Computed values

Calculations on WMoSTe3 (Pmc21) with LDA yield a mean electron mass of 0.56 m_e.
Calculations on a neutral vacancy on the Mg sublattice (VMg) in lithium magnesium arsenide LiMgAs (No. 216) (48-atom cell, chemical potentials of the pure elements) with PET-OMat-S+D3(BJ) (machine-learned potential) yield a defect formation energy of 3.59 eV.
Calculations on δ-Al3Ni2 with PBE+D2 yield a computed band gap of 0.00 eV.
With PBE, we obtain for a Hg-on-In substitution (HgIn) in scandium indium nitride Sc3InN4 (No. 139) (sublattice concentration 1/4) a lattice constant a of 4.559 Å, a lattice constant c of 9.247 Å, a mean distance from the doped site to its 6 nearest neighbours of 2.388 Å and a change in volume per atom of 0.702 %.
With HSE06@PBE, we obtain for a free-standing 2D crystal of In4TeSSe2 (No. 8) (2 layers thick) (remark: doubtful) an electron affinity of 4.60 eV.
With r2SCAN, we obtain for a B-on-Si substitution (BSi) (site 1 of 3) in GeSi9 (No. 82) (sublattice concentration 1/27) a substitution energy of 0.87 eV.
With PBEsol, we obtain for the (0001) surface of Ta2WCo9 (R-3m) (12.3 Å film) a mean distance to the nearest neighbour of 2.451 Å, a distance between the film's outermost nuclei of 10.22 Å and a shortest distance between two atoms of 2.404 Å.
With PBEsol, we obtain for the niobium silver aluminum silicide Nb4Ag3Al6Si3 (No. 25) a density of states within about 0.4 eV of the Fermi level of 0.422 states/eV per atom.
With PBE, we obtain for Ge5Si (No. 156) an energy of formation of 0.02 eV/atom.
Calculations on a neutral vacancy on the Sr sublattice (VSr) in strontium titanium silicide SrTiSi2 (No. 26) (cell size N_atoms = 32) with PBEsol yield a density of states within about 0.4 eV of the Fermi level of 0.810 states/eV per atom.
Calculations on InAgTe2 (P-421m) with PET-OMAD-S (machine-learned potential) yield a volume of 27.9 Å³/atom. Experimentally, InAgTe2 (I-42d) has a volume of 33.02 Å³/atom (diffraction).
With MACE-MPA-0 (machine-learned potential), we obtain for the (10-11) surface of SnSe2 (P6222) (10.1 Å film) (remark: doubtful: the cells may differ in a second way, such as a distortion that only some of them made, so their differences needn't come from the stated change) a surface energy of 0.04 J/m2.
With optB86b-vdW, we obtain for Ir2PtPd2Ni3Si4 (Pm) (remark: doubtful: it includes the strain energy of another functional's geometry) an energy of formation of -0.54 eV/atom.
With MEAM (force field), we obtain for the (11-20) face of intermetallic MnCo (No. 187) (3.7 Å thick layer) a surface energy of 1.79 J/m2.
Calculations on the yttrium scandium aluminum nitride YScAl2N4 (No. 1) with LDA yield an energy of formation of -1.93 eV/atom.
Calculations on a free-standing 2D crystal of Zr2SSe2Te (No. 6) (1-layer) with LDA (remark: doubtful) yield a density of states within about 0.2 eV of the Fermi level of 0.139 states/eV per atom.
With HSE06@PBE, we obtain for the sodium bismuth fluoride NaBiF4 (No. 166) a computed smallest direct gap of 6.008 eV.
Calculations on a Ti-on-Al substitution (TiAl) in scandium aluminum gallium arsenide ScAl2Ga3As6 (No. 157) (sublattice concentration 1/6) with HSE06 (remark: doubtful) yield a net spin moment of the cell of 0.994 μB.
With r2SCAN, we obtain for the gallium yttrium oxide GaYO3 (No. 167) a volume of 11.0 Å³/atom.
With r2SCAN+D4, we obtain for a neutral vacancy on the Na sublattice (VNa) in NaSi2N3 (No. 8) (36-atom cell, chemical potentials of the pure elements) (remark: doubtful: it includes the strain energy of another functional's geometry) a defect formation energy of 3.38 eV.
With PBE, we obtain for the (0001) face of intermetallic Mn3Ir (No. 194) (8.0 Å thick layer) (remark: doubtful) a density of states within about 0.2 eV of the Fermi level of 1.186 states/eV per atom.
Calculations on Ga3PAsSb (No. 44) with PET-OMAD-S (machine-learned potential) yield a shear modulus (Hill average) of 35.13 GPa, a Young's modulus (Hill average) of 88.88 GPa, a Poisson's ratio (Hill average) of 0.265, a Vickers hardness (empirical estimate) of 5.305 GPa, a longitudinal speed of sound in a polycrystal of 4.628 km/s and a transverse speed of sound in a polycrystal of 2.617 km/s.
With PBEsol, we obtain for the (010) surface of Sc2S3 (C2/m) (21.9 Å film) a computed smallest direct gap of 0.967 eV. Measurements on bulk Sc2S3 (Fddd) find a band gap of 2.8 eV.
With r2SCAN, we obtain for the (11-20) surface of PtAu (P-6m2) (9.7 Å film) (remark: doubtful) a density of states within about 0.2 eV of the Fermi level of 0.623 states/eV per atom.
With PBE, we obtain for the (010) face of vanadium iron boride VFeB2 (No. 38) (4.5 Å thick layer) a density of states within about 0.2 eV of the Fermi level of 1.035 states/eV per atom, a spin polarisation near the Fermi level of -18.48 % and a largest spin moment on one atom of 1.891 μB.
Calculations on a free-standing 2D crystal of hafnium zirconium selenide HfZrSe4 (No. 12) (1-layer) with PBE+D3(BJ) yield a computed band gap of 0.40 eV.
With LDA, we obtain for intermetallic LiMg2Sn (No. 8) an energy of formation of -0.17 eV/atom.
Calculations on a neutral N vacancy in Sc3AlN4 (P-43m) (32-atom cell) with HSE06 (remark: doubtful: a missing or small moment may come from starting with too little spin, or none) yield a computed widest gap near the Fermi level of 1.481 eV, a computed gap between filled and empty levels of 0.000 eV, a net spin moment of the cell of 0.000 μB and a largest spin moment on one atom of 0.000 μB.
Calculations on the (100) surface of Ga3PAs2 (Imm2) (5.9 Å film) with revPBE+D3(BJ) yield an electron affinity of 4.74 eV.
With PBE, we obtain for BC8 Si a volume of 18.5 Å³/atom. In experiments on it, the volume is 18.26 Å³/atom (diffraction).
With rev-vdW-DF2, we obtain for a sheet of SnO2 (P63mc) (3 layers) a mean electron mass of 0.28 m_e.
With r2SCAN, we obtain for a sheet of 1T-NbS2 (P-3m1) (2 layers) a work function of 5.48 eV.